| compound | space group | system | theory | result | lab value |
|---|---|---|---|---|---|
| ScNi2Si2 | I4/mmm | - | DFT-PBEsol | (ρλ)_c 6.343 10⁻¹⁶ Ω m² | - |
| hexagonal indium monotelluride | P-6m2 | - | DFT (LDA) | atomic volume 34 A^3/atom | InTe (Fm-3m): volume = 29.22 Å³/atom (diffraction) |
| tetragonal Ba2RuNbO6 | P4/mmm | (110)-plane biaxial strain: +2.4% | DFT-PBE | lattice constant a 4.116 Å; c 8.290 Å; calculated density 6.681 g/cm^3; mean nearest-neighbour (NN) spacing 2.192 Å; shortest O–neighbor distance in the first coordination shell 2.000 Å; maximum first-shell bond length around oxygen 2.145 Å | - |
| gallium(II) sulfide | - | ultrathin sheet | DFT-PBEsol | CBM depth below vacuum 3.8 eV | - |
| trigonal InGaAlAs3 | P3m1 | -0.75% [11-20] uniaxial strain | GFN1-xTB (tight binding) | lowest zone-center optical phonon frequency (negative if imaginary) 10.03 cm⁻¹ | - |
| Ti3AlB2 | P63/mmc | - | PET-MAD-S 1.6 (machine-learned potential) | atomic volume 14 A^3/atom | - |
| Al6AsSb5 | Pm | - | DFT-PBEsol | heat of formation -0.1 eV per atom | - |
| rhombohedral NaLiBi2O6 | R3 | - | MACE-MPA-0 (machine-learned potential) | lowest zone-center optical phonon frequency (negative if imaginary) 118.8 cm⁻¹ | - |